Formula  Symmetry  Case  Functional  Remark  Result  expt.
triclinic CuFeCr2O7  P1  -  r2SCAN meta-GGA  -  micromagnetic exchange stiffness 3.8 pJ/m  -
hexagonal PdTa4S8  P63/mmc  -  r2SCAN meta-GGA  -  elastic constant C44 23.5 GPa  -
orthorhombic NiC2N4H2 (nickel hydrogencyanamide)  Pnnm  at 300 K  r2SCAN meta-GGA  -  phononic part of the thermal conductivity for heat flow along the crystallographic a axis 5.8 W/m·K; κ_lat (b axis) 8.0 W/m·K; lattice thermal conductivity along the c axis 13 W/m·K  -
tetragonal BaAg2GeS4  I-42m  -  GW (G0W0 from r²SCAN)  -  calculated smallest direct band-gap energy Eg,dir 2.65 eV; calculated Eg (with SOC) 1.98 eV; calculated spin-orbit-corrected direct band-gap energy 2.65 eV  band gap 2.02 eV (powder, UV-Vis-NIR diffuse reflectance)
Bi4Si3O12(100)/hexagonal CdSe(11-20) interface  -  -  r²SCAN+rVV10 with HSE06 band edges  this method missed its lab check  conduction-band edge of Bi4Si3O12 above that of CdSe 1.29 eV  -
antarcticite (CaCl2·6H2O)  -  -  r²SCAN+rVV10  -  rms displacement of Cl along c at 298 K 0.152 Å; rms thermal displacement of Cl atoms normal to the c axis at 298 K 0.137 Å  -
YbOs2Al10  Cmcm  189Os Mössbauer spectrum  r2SCAN meta-GGA  -  Os isomer shift relative to a ¹⁸⁹Ir source 0.06 mm/s; Mössbauer quadrupole coupling of osmium 5.06 mm/s; principal EFG component Vzz at the Os site 7.10 ×10²¹ V/m²; EFG asymmetry parameter η at the Os site 0.27  -
Ba2YTaO6  I4/m  W on Ta's site, in the growth that favours it most  r²SCAN with HSE06 band edges  further charges may be stable  ΔEf(q = +1) with the Fermi energy at the VBM -3.70 eV; ΔEf(q = 0) with the Fermi energy at the VBM 0.34 eV; ΔEf(q = -1) with the Fermi energy at the VBM 4.78 eV; ΔEf(q = -2) with the Fermi energy at the VBM 9.63 eV  -
orthorhombic Ni3Ir  Imm2  -  r2SCAN meta-GGA  -  principal EFG component Vzz at the Ir site -4.36 ×10²¹ V/m²; EFG asymmetry parameter η at the Ir site 0.92; magnitude of e²qQ/h at the Ir site 86.0 MHz; highest ν_NQR(Ir) 48.7 MHz  -
BeGeAs2  I-42d  Ni on Ge's site  HSE06 hybrid DFT  -  (0/-1) CTL above the VBM 0.12 eV; (0/-1) CTL below the CBM 1.18 eV; (-1/-2) CTL above the VBM 0.70 eV; (-1/-2) CTL below the CBM 0.59 eV  -
monoclinic RbInP2O7 (rubidium indium pyrophosphate)  P21/c  at 300 K  r2SCAN meta-GGA  -  lattice thermal conductivity κL of an individual 100 nm crystallite along the a axis 0.81 W/m·K; κL along c in a single 100 nm grain 1.1 W/m·K  -
tetragonal SiSe2 (silicon diselenide)  I-42d  -  r²SCAN+rVV10  -  one-dimensional rms displacement of Si atoms at 298 K 0.097 Å; one-dimensional rms displacement of Se atoms at 298 K 0.110 Å  -